DFT-r2SCAN predicts that CaP2GeO6 in R-3 (remark: doubtful: the cell's symmetry or starting geometry may have kept it from a lower structure) has a mean atomic volume of 13.7 Å³ per atom.
PET-OMat-S (machine-learned potential) gives Sc2CoRh3Sn2 in Fmmm (+1.5% uniaxial strain along [100]) a mean atomic volume of 16.6 Å³ per atom.
DFT-r2SCAN gives LuScMn4C4 in F222 (+3.6% biaxial strain in the (001) plane) a mean atomic volume of 11.2 Å³ per atom.
DFT-r2SCAN gives PdAg6 in R-3, #148 a mean atomic volume of 16.9 Å³ per atom.
DFT-r2SCAN predicts that Ir3MoZr4 in I4/mmm, #139 has a mean atomic volume of 17.9 Å³ per atom.
TM gives Y2LaCaTe4 in Imma, #74 (ordering with Imma symmetry, 62% of pairs unlike) a mean atomic volume of 30.4 Å³ per atom.
PET-MAD-S 1.6 (machine-learned potential) gives NbHf4C4 in I4/m, #87 ((001)-plane biaxial strain: -3%) a mean atomic volume of 12.8 Å³ per atom.
DFT-r2SCAN gives GaAuSc in P-6m2, #187 a mean atomic volume of 18.4 Å³ per atom.
DFT-PBEsol predicts that TaP in I41md, #109 has a mean atomic volume of 15.5 Å³ per atom.
Measurements on BiSbO4 (C2/c) find a volume of 12.86 Å³/atom (293 K, diffraction). PET-MAD-S 1.6 (machine-learned potential) gives BiSbO4 in I41/amd, #141 a mean atomic volume of 15.9 Å³ per atom.
PET-OMat-S (machine-learned potential) gives Hg3Sn2Se5 in I4/mmm a mean atomic volume of 25.7 Å³ per atom.
WC predicts that Cd2ZnTi in P4/mmm, #123 has a mean atomic volume of 17.5 Å³ per atom.
PET-OMat-S (machine-learned potential) gives BaGe3O4 in P-62c, #190 ((10-10)-plane biaxial strain: +0.8%) a mean atomic volume of 17.9 Å³ per atom.
PET-MAD-S 1.6 (machine-learned potential) predicts that Al3Ru4Nb in Cmmm, #65 ((100)-plane biaxial strain: -0.8%) has a mean atomic volume of 13.8 Å³ per atom.
GAM gives TaTl2RbSe4 in I-42m, #121 a mean atomic volume of 36.6 Å³ per atom.
HSE06+D3 predicts that SiCl3 in R-3 (-0.8% biaxial strain in the (0001) plane) has a mean atomic volume of 31.1 Å³ per atom.
MS1 gives Hf4Si2CN in P-3m1, #164 a mean atomic volume of 14.9 Å³ per atom.
r2SCAN+rVV10 gives CdPb3Se4 in Amm2, #38 a mean atomic volume of 27.5 Å³ per atom.
HSE12 predicts that Sr4Te3 in R-3m, #166 (uniaxial strain ε = -1.6% along [1-100]) has a mean atomic volume of 40.9 Å³ per atom.
r2SCAN-L gives Ge2Si in I4/mmm, #139 (starting prototype: MoSi2) a mean atomic volume of 19.5 Å³ per atom.
AM05 predicts that cubic perovskite TaSrO3 in Pm-3m, #221 has a mean atomic volume of 13.0 Å³ per atom.
DFT-PBEsol gives Ge3Se2Te in P2/m, #10 a mean atomic volume of 22.9 Å³ per atom.
DFT-HSE06 predicts that WPt2Cd in P4/mmm has a mean atomic volume of 16.1 Å³ per atom.
DFT-r2SCAN gives In3AuSr4 in Pmm2, #25 a mean atomic volume of 34.1 Å³ per atom.